Cl2ITl3(11-20) (space group No. 187), 4.6 Å slab by GGA-PBE → ionization energy 5.40 eV
monoclinic O4WZn(010), 17.5 Å slab by vdW-DF-cx → ionization energy 7.18 eV
LiCuS (space group P42/mmc), (101) surface, 6.4 Å film by r²SCAN → ionization energy 3.55 eV
As2In3P(11-20) (space group No. 156), 4.3 Å slab by HSE → ionization energy 5.56 eV
YVO4 (space group I41/amd), (100) surface, 10.7 Å film by PBE+U → ionization energy 7.26 eV
Al3As3In2P2(11-20) (space group No. 160), 4.0 Å slab by LDA → ionization energy 5.71 eV
BiI6Y (space group No. 146), atomically thin sheet, 2-layer by PBE+D3(BJ) → ionization energy 6.44 eV
O2Ti(10-11) (space group No. 154), 7.8 Å slab by GGA-PBEsol → ionization energy 7.92 eV [observed: O2Ti (anatase, I41/amd): ionisation energy 7.3 eV (valence band maximum relative to vacuum)]
CrSBr (space group Pmmn), sheet, 1 layer by rev-vdW-DF2 → ionization energy 5.97 eV
2H-WSSe (space group P63mc), sheet, 3 layers by r2SCAN+rVV10 (remark: doubtful) → ionization energy 5.86 eV
GaAl4P5 (space group Imm2), (100) surface, 7.7 Å film by r²SCAN → ionization energy 5.98 eV
NbO4Sc(001) (space group No. 88), 5.3 Å slab by GGA-PBEsol → ionization energy 7.16 eV
orthorhombic SeSn (space group No. 62), atomically thin sheet, 1-layer-thick film by optB88-vdW → ionization energy 4.76 eV [observed: SeSn (orthorhombic (GeS-type, Pnma)): ionisation energy 4.92 eV ((100) face, XPS secondary cut-off)]
AlAs, (10-10) film, about 14 Å thick by LDA → ionization energy 5.50 eV
GaN(10-10), 13.8 Å slab by r²SCAN → ionization energy 5.97 eV [observed: GaN (P63mc): ionisation energy 7.5 eV (p-type; sum of electron affinity and band gap)]
MgO, (110) slab, roughly 8 Å in thickness, outermost Mg sites occupied by Cd by PBE+D3(BJ) → ionization energy 5.26 eV
Br4CaSr(11-20) (space group No. 166), 5.2 Å slab by LDA → ionization energy 6.02 eV
Cd4Te5Zn(100) (space group No. 44), 9.2 Å slab by r²SCAN → ionization energy 5.57 eV
BiSb3Se4Te2, atomically thin sheet by GGA-PBE → ionization energy 5.51 eV
InSb(110), 9.4 Å slab by r²SCAN → ionization energy 4.80 eV [observed: ionisation energy 4.77 eV (single crystal, (110) face, 300 K, p-type, 5e14 cm-3, photoelectric emission)]
ZrHfO4 (space group I-4m2), (100) surface, 6.0 Å film by GGA-PBEsol → ionization energy 6.51 eV
HfO2 (space group Pca21), (100) surface, 13.2 Å film by GGA-PBE → ionization energy 7.01 eV
AlGaSb2(11-20) (space group No. 160), 6.6 Å slab by HSE06@PBE → ionization energy 5.03 eV
cotunnite (PbCl2) (space group Pnma), (100) surface, 11.3 Å film by optB86b-vdW → ionization energy 5.92 eV
InGa2P2As (space group Cm), (010) surface, 4.0 Å film by HSE06@PBE → ionization energy 5.84 eV
C3Ge2Si3Sn2(11-20) (space group No. 160), 3.6 Å slab by r²SCAN → ionization energy 4.99 eV
ZrS2 (space group P21/c), (001) surface, 6.2 Å film by GGA-PBE → ionization energy 6.35 eV [observed: ZrS2 (P-3m1): ionisation energy 6.9 eV (single crystal, (001) face, photoemission threshold)]
beta-Si3N4 (space group P63/m), (0001) surface, 7.3 Å film by SCAN → ionization energy 6.02 eV
InSb3Te6, sheet by GGA-PBEsol (remark: doubtful) → ionization energy 4.88 eV
Y2ScInN4 (space group I-4m2), (100) surface, 4.8 Å film by GGA-PBE → ionization energy 3.44 eV
Sb2Te3 (space group Pnma), sheet, 2 layers by PBE+D3(BJ) → ionization energy 4.58 eV
Hf2S6Zr, atomically thin sheet by GGA-PBEsol → ionization energy 6.34 eV